Computed values

[DFT-r2SCAN] Sc2YGaN4 (space group C2/m, No. 12): computed energy band gap = 0.99 eV
[SCAN+rVV10] InSnSb (space group P3m1, No. 156) (remark: doubtful: it includes the strain energy of another functional's geometry): enthalpy of formation = -0.02 eV/atom
[DFT-r2SCAN] eta-AuSn4 (space group Ccce, No. 68), +1.6% biaxial strain in the (001) plane: V/N = 25.9 Å³ per atom [experiment: unstrained AuSn4 (Aea2): volume 24.84 Å³/atom (diffraction)]
[SCAN] FeRh2In (space group P4/mmm, No. 123), at 3 GPa: net magnetization = 1.16 μB/atom
[DFT-PBEsol] Rb2InBiI6 (space group R3, No. 146): enthalpy of formation = -1.05 eV/atom
[DFT-PBEsol] La2ScZn (space group P4mm, No. 99): Debye temperature from elastic constants = 230.5 K
[PET-OMat-S (machine-learned potential)] GaAlB2N4 (space group Pm, No. 6) (remark: without LO-TO splitting): maximum zone-center phonon frequency (no LO-TO splitting) = 997 cm⁻¹
[DFT-PBEsol] SrCaCuGa (space group R3m, No. 160): enthalpy of formation = -0.25 eV/atom
[DFT-r2SCAN] GaAl2As2Sb (space group P3m1, No. 156): reciprocal of the direction-averaged inverse hole effective mass = 0.191 m_0
[HSE06+D3] AsSeCl (space group P3m1, No. 156), -1.5% biaxial strain in the (0001) plane: computed Eg^dir = 1.974 eV, strain energy per atom = 3.816 meV per atom, mean biaxial stress (tension positive) = -1.701 GPa
[HSE03+SOC] Hf2CrIn (space group P4/mmm), +0.8% uniaxial strain along [100]: V/N = 19.2 Å³ per atom
[AM05] Cs6Ag3AuI2 (space group I4mm, No. 107): enthalpy of formation = -0.59 eV/atom
[DFT-r2SCAN] GaAl3SbAs3 (space group R3m, No. 160), -3.6% uniaxial strain along [1-100]: V/N = 23.9 Å³ per atom
[PET-OMat-S (machine-learned potential)] Mn4STe3 (space group R3m, No. 160) (remark: not the ground state): C44 = 7.64 GPa, ν (Hill average) = 0.346, polycrystalline longitudinal sound velocity = 2.993 km s⁻¹, polycrystalline shear wave velocity = 1.453 km s⁻¹, Debye temperature from elastic constants = 157.7 K
[DFT-HSE06] CsRb3AuBr3 (space group Amm2, No. 38): computed energy band gap = 4.03 eV
[DFT-HSE06] 3C-SiC: computed energy band gap = 2.25 eV [experiment: band gap 2.39 eV (3C)]
[DFT-r2SCAN] Y2Rh3Ge (space group R-3m, No. 166): enthalpy of formation = -0.94 eV/atom
[vdW-DF-cx] In6GaP3As4 (space group R3m) (remark: doubtful: it includes the strain energy of another functional's geometry): enthalpy of formation = -0.18 eV/atom
[DFT-HSE06] Cu2FeI4 (space group I-42m, No. 121): V/N = 33.0 Å³ per atom
[DFT-PBEsol] ZnSc2Zr (space group P4/mmm) (remark: without LO-TO splitting): maximum zone-center phonon frequency (no LO-TO splitting) = 206 cm⁻¹
[evGW@r2SCAN] BaSr3Mg2As4 (space group Cm, No. 8), on the lattice of BaSr3Mg2P4: computed energy band gap = 1.81 eV
[DFT-PBEsol] TiMoCN (space group R-3m, No. 166) (remark: without LO-TO splitting): maximum zone-center phonon frequency (no LO-TO splitting) = 683 cm⁻¹
[OFR2] NiCu3Ga2 (space group P-3m1, No. 164): V/N = 12.4 Å³ per atom
[DD-PBE0] alpha-quartz SiO2, +2% biaxial strain in the (0001) plane, other dimensions held: computed energy band gap = 10.28 eV [experiment: unstrained SiO2 (quartz, P3121): band gap 9.0 eV (approximate)]
[BEEF-vdW] Sn2Cd3S2Te3 (space group R-3m, No. 166) (remark: doubtful: the cell's symmetry or starting geometry may have kept it from a lower structure): enthalpy of formation = -0.36 eV/atom
[DFT-HSE06] BaZnGa2Al (space group I-4m2, No. 119), +1% uniaxial strain along [001]: V/N = 22.5 Å³ per atom
[DFT-HSE06] VGa (space group Cmcm), +1.5% biaxial strain in the (001) plane: min. optical phonon freq. at Γ (imag. as negative) = -105.4 cm⁻¹
[PET-OMat-S (machine-learned potential)] Sr4Mn4SnGe3 (space group I4mm, No. 107) (remark: not the ground state): enthalpy of formation = -0.26 eV/atom
[DFT-PBEsol] Mg2CdZn2Se5 (space group I-4m2, No. 119), on the lattice of Mg2CdZn2S5 (remark: without LO-TO splitting): maximum zone-center phonon frequency (no LO-TO splitting) = 392 cm⁻¹
[DFT-PBEsol] SrO3 (space group Aea2, No. 41): V/N = 14.0 Å³ per atom
[DFT (LDA)] WTaNbAl9 (space group Fmm2, No. 42): enthalpy of formation = -0.30 eV/atom
[HSE06+BSE] rhombohedral LiNbO3 (space group R3c, No. 161), +2.4% shear strain between [0001] and [1-100]: EB of the lowest-lying direct exciton = 0.610 eV, spectral position of the lowest-energy bright exciton = 4.599 eV, index of refraction n at a wavelength of 589 nm accounting for electron-hole attraction = 2.361 [experiment: unstrained LiNbO3 (R3c): refractive index 2.2 (average index)]